DFT (PBEsol) predicts that Ti2Ru4RhAl3 (space group P4mm) (remark: doubtful: the k-mesh, or the interpolation on it, may be too coarse) has a density of states within about 0.2 eV of the Fermi level of 0.478 states/eV per atom.
DFT-LDA predicts that Sr2PbSnF8 (space group P4mm) has a volume of 15.0 Å³/atom.
DFT-LDA gives BiSn (space group Fm-3m) a volume of 29.7 Å³/atom.
SCAN gives Zn2NCl (space group P-4m2) a calculated band gap of 0.51 eV. Measurements on Zn2NCl (Pna21) find a band gap of 3.21 eV.
DFT (PBEsol) gives a sheet of InGaS2 (-1.5% uniaxial strain in its plane, at right angles to a shortest lattice vector) (remark: doubtful) an ionization energy of 6.19 eV.
DFT (PBEsol) gives Hg2ZnTe3 (space group C2) a bulk modulus of 35 GPa.
DFT (PBEsol) gives beta-Sn3N4 (space group P6_3/m) an elastic constant C44 of 33.39 GPa, a Poisson's ratio (Hill average) of 0.371, a Vickers hardness (empirical estimate) of 4.854 GPa, a longitudinal speed of sound in a polycrystal of 5.151 km/s, a transverse speed of sound in a polycrystal of 2.334 km/s and an elastic Debye temperature of 307.3 K. Measurements on Sn3N4 (Fd-3m) find a Vickers hardness of 11 GPa (load 1 N).
PBE+U predicts that VTiO4 (space group P-42_1m) has a largest spin moment on one atom of 0.998 μB.
r2SCAN+D3(BJ) gives Se (space group Pmma) (-3% (001) biaxial strain) a longest distance from Se to its first shell of neighbours of 2.619 Å and a strain normal to the (001) plane of 3.247 %.
LDA (VWN) predicts that YVO2Se2 (space group P-4m2) (at 6 GPa) has a density of states within about 0.2 eV of the Fermi level of 0.546 states/eV per atom.
DFT (PBE) gives SnNa4S4 (space group P-42_1c) (+2% [110] uniaxial strain) a lattice constant a of 8.011 Å, a lattice constant c of 6.962 Å, a density of 2.519 g/cm³, a mean distance to the nearest neighbour of 2.602 Å, a shortest distance from S to its first shell of neighbours of 2.430 Å and a longest distance from S to its first shell of neighbours of 2.430 Å. Experiment gives unstrained SnNa4S4 (P-421c) a = 7.842 Å (single crystal, 296 K, single-crystal X-ray diffraction). Experiment gives unstrained SnNa4S4 (tetragonal, P-421c) a density of 2.64 g/cm³.
DFT (PBEsol) gives VFePd3Ni3 (space group P-4m2) (remark: doubtful) a density of states within about 0.2 eV of the Fermi level of 0.751 states/eV per atom and a spin polarisation near the Fermi level of -11.81 %.
PBE+D3(BJ) predicts that Hf2S2SeTe (space group P3m1) has a volume of 23.8 Å³/atom.
DFT (PBEsol) predicts that Al2GaInSe6 (space group Pm) (strained +3% in shear between [001] and [010]) has a hole mass (harmonic mean over directions) of 0.736 m_e, an energy relative to the unstrained cell of 0.168 meV/atom and a shear stress of 0.066 GPa.
MACE-MPA-0+D3(BJ) (machine-learned potential) predicts that ordered Cd0.5Zn0.5Cl2 (space group C2/m) has a volume of 23.0 Å³/atom.
MS2 predicts that Pt6FeMn (space group P4/mmm) has a density of states within about 0.2 eV of the Fermi level of 0.690 states/eV per atom, a spin polarisation near the Fermi level of 8.83 % and a largest spin moment on one atom of 3.955 μB.
DFT (PBE) gives CdCuCl4 (space group I-4) an energy of formation of -0.77 eV/atom.
PBE+D3(BJ) predicts that MoWSe3Te (space group P3m1) (-3.6% (0001) biaxial strain) has a calculated band gap of 0.56 eV.
DFT (PBEsol) gives SrNiOTe (space group Cmcm) a volume of 20.6 Å³/atom.
PBE+D3(BJ) predicts that 1T-PtSe2 (space group P-3m1) (at 1 GPa) has a volume of 19.5 Å³/atom. In the lab, PtSe2 (P-3m1) at ambient pressure shows a volume of 20.18 Å³/atom (diffraction).
DFT (PBEsol) gives MnNi (space group R-3m) (remark: doubtful) a volume of 10.3 Å³/atom. When MnNi (P4/mmm) is measured, the volume is 11.89 Å³/atom (diffraction).
DFT (r2SCAN) gives WSeO6 (space group P4mm) (in the WMoO6 lattice) a density of states within about 0.2 eV of the Fermi level of 0.278 states/eV per atom.
DFT (PBEsol) gives YSc2N3 (space group P-3m1) a volume of 12.2 Å³/atom.
DFT (PBE) gives a sheet of HfSSe (+0.75% biaxial strain in its plane) a lowest optical phonon at the zone centre (negative if imaginary) of 103.9 cm⁻¹.